DFT results

r2SCAN+rVV10 predicts that FeSbSe [P2₁/c, monoclinic] has an E_f of -0.17 eV/atom.
r2SCAN+rVV10 predicts that ordered HgAs₀.₇₅P₁.₂₅ [P1, triclinic] has an E_f of 0.01 eV/atom.
r²SCAN predicts that B₆La₄O₁₅ [C2/c, monoclinic] has an E_f of -3.18 eV/atom.
r2SCANh predicts that aluminum perrhenate [R3, rhombohedral] has an E_f of -1.90 eV/atom.
r²SCAN gives AsPdSb [P2₁3, cubic] an E_f of -0.33 eV/atom.
r²SCAN predicts that Ho4CSe3 [Cmmm] has an E_f of -1.75 eV/atom.
r²SCAN predicts that O₉P₂Sb₂Tl₂ [P2₁2₁2, orthorhombic] has an E_f of -1.81 eV/atom.
HSE predicts that sodium hexafluorogallate [Ia3̄, cubic] has an E_f of -2.88 eV/atom.
r2SCAN+rVV10 predicts that O₃PdSr₂ [Immm, orthorhombic] has an E_f of -2.35 eV/atom.
As measured, ScP (Fm-3m) has a formation enthalpy of -343 kJ/mol (298 K, Knudsen effusion at 1767-2209 K). HSE06+D3 gives zinc-blende scandium phosphide an E_f of -1.06 eV/atom.
r²SCAN gives GaMg₃N [Pm3̄m, cubic] an E_f of -0.45 eV/atom.
r2SCAN+rVV10 gives Mg₅Pd₅Sb [P3m1, trigonal] an E_f of -0.68 eV/atom.